Computed values

formula & symmetry & case & theory & remark & result & observed \\
\hline
ordered Cd$_{0.75}$Zn$_{0.25}$Te & P3m1 & - & PBEsol & without LO-TO splitting & ω$_{max}$(Γ) 180 cm⁻¹ & - \\
Cd5S2Se2Te & R3m & - & PET-OMat-S (machine-learned potential) & - & ΔH$_{f}$ -0.43 eV/atom & - \\
BaAg2Zn & R-3m & - & PBEsol & - & density of electronic states g(E) within roughly 0.2 eV on either side of the Fermi level 0.513 states/eV per atom; average v$_{F}$ 6.003 10⁵ m/s; polycrystalline shear modulus in the Voigt-Reuss-Hill approximation 18.72 GPa; VRH-averaged elastic modulus E 49.24 GPa; elastic stiffness coefficient c$_{11}$ 89.10 GPa; elastic stiffness coefficient c$_{12}$ 39.98 GPa & - \\
Ba2 H2 S1 & P$\bar{3}$m1 & 1.5 GPa & DD-r2SCANH & - & calculated band gap E$_{g}$ 3.91 eV & - \\
ordered Mg$_{3}$Al$_{0.5}$Ga$_{0.5}$ & P4/mmm & - & PET-OMat-S (machine-learned potential) & without LO-TO splitting & ω$_{max}$(Γ) 256 cm⁻¹ & - \\
In1 O4 Zn3 & I$\bar{4}$2m & - & HSE06 & doubtful: it includes the strain energy of another functional's geometry & ΔH$_{f}$ -1.35 eV/atom & - \\
gamma-P$_{3}$N$_{5}$ & - & -3% [100] uniaxial strain & r²SCAN & - & elastic strain energy 25.30 meV per atom; uniaxial stress (tension positive) -29.34 GPa & - \\
Al2 Sr1 Te4 & I422 & - & TASK & - & calculated smallest direct gap 2.978 eV & - \\
Rh5 Zn1 & P4/mmm & (001)-plane biaxial strain: +2.4%, cell clamped out of plane & SevenNet-0 (machine-learned potential) & - & lowest zone-center optical phonon frequency (negative if imaginary) 57.31 cm⁻¹ & - \\
Ag1 Cd2 Ga1 Se4 & I$\bar{4}$2m & - & LDA & - & calculated smallest direct gap 0.253 eV & Ag1 Cd2 Ga1 Se4 (Pmn21): band gap 1.7 eV (293 K, optical absorption edge) \\
C1 Se1 & Pnma & 0.5 GPa & HSE06+D3 & - & cell volume per atom 29.0 A^3/atom & - \\
Ag1 Hf1 Sb1 & P4/nmm & - & PBEsol & - & ΔH$_{f}$ -0.21 eV/atom & - \\